Simulation summary

Ge2PBr, atomically thin sheet, +2.4% uniaxial strain along the shortest lattice vector | LDA | hole mass (harmonic mean over directions): 0.384 m_e
berlinite (AlPO4) in P3121, (11-20) biaxial strain, ε = -2.4% | MACE-MPA-0 (machine-learned potential) | volume: 13 Å³ per atom [experimental value: unstrained AlPO4 (P3121): volume 12.86 Å³/atom (diffraction)]
tetragonal barium calcium niobium oxide BaCaNb2O6 in P4/mmm | PBE | energy of formation: -2.8 eV per atom
TlAlSe2 in I4/mcm, on the lattice of TlGaSe2 | PBE | calculated smallest direct gap: 0.676 eV
orthorhombic scandium yttrium aluminum oxide ScYAl2O6 in Imm2 | HSE06 | calculated smallest direct gap: 5.571 eV
monoclinic Pb2P2S7 in C2, under uniaxial strain of +1% in the [001] direction | PBE | calculated smallest direct gap: 1.947 eV
Sr2SnGeF8 in P4mm | LDA (remark: doubtful) | hole mass (harmonic mean over directions): 6.088 m_e
Rb2PtS2 in Immm | HSE06@PBE | calculated smallest direct gap: 2.908 eV
rhombohedral CoCu3 intermetallic in R-3m, -4.5% (11-20) biaxial strain, out-of-plane dimension fixed | WC | net moment: 0.3 μB per atom
cubic Ni2SiO4 in Fd-3m, ferromagnetic | r2SCAN | net moment: 0.6 μB per atom
tetragonal Ni9Pt2Pd intermetallic in P4/mmm | r2SCAN | net moment: 0.7 μB per atom
LaSi2TaO8 in I-4m2 | HSE06 | calculated smallest direct gap: 4.666 eV